Cs3SbO3 (P213) was studied in r2SCAN+rVV10, where its volume equals 27 Å³/atom. Measurements on it find a volume of 27.24 Å³/atom (293 K, diffraction). Pt13Ag2Au3B2 (P31m, No. 157) was studied in r2SCAN, where its bulk modulus equals 217 GPa.